Calculated properties

- Sr2SnO4 (distrontium stannate) (P2_1/c, #14), -0.8% [010] uniaxial strain: HSE06 calculated smallest direct gap 4.110 eV; vs experiment: unstrained Sr2SnO4 (Cmce): optical gap = 4.6 eV (roughly, at an unstated temperature, by optical absorption)
- Ca3 Nb1 O9 Ta1 Zn1 (P3m1, #156): GW (G0W0@r2SCAN) calculated smallest direct gap 5.309 eV
- C1 Si13 (Imm2, #44): HSE06 calculated smallest direct gap 0.457 eV
- Ge2Sn2S3Te (Cm): HSE06 calculated smallest direct gap 0.445 eV
- Pt3 Si3 Ti2 Zr1 (P3m1, #156), +2% (0001) biaxial strain: HSE06 calculated smallest direct gap 2.202 eV, hole mass (harmonic mean over directions) 0.577 m_e, energy relative to the unstrained cell 13.71 meV/atom, mean in-plane stress, positive in tension 6.331 GPa
- CdPb3Zn4Se8 (P3m1): HSE06 calculated smallest direct gap 1.258 eV
- HfS2 (hafnium(IV) sulfide), two-dimensional (2D) nanosheet: HSE06 calculated smallest direct gap 3.014 eV
- Cd3 Cl3 P1 (Pm, #6), with the lattice vectors of Cd3AsCl3: r2SCAN calculated smallest direct gap 1.680 eV